Calculated properties

fully quasi-harmonic phonons in HSE06 (with r²SCAN's k-mesh correction) predicts that cristobalite-type BPO4 [I-4] has an αV/3 (300 K, full QHA, HSE06) of 6.1 10⁻⁶/K. Experimentally, it has a linear thermal expansion coefficient of 9.4 10⁻⁶/K (powder, 298 to 1173 K, high-temperature X-ray diffraction).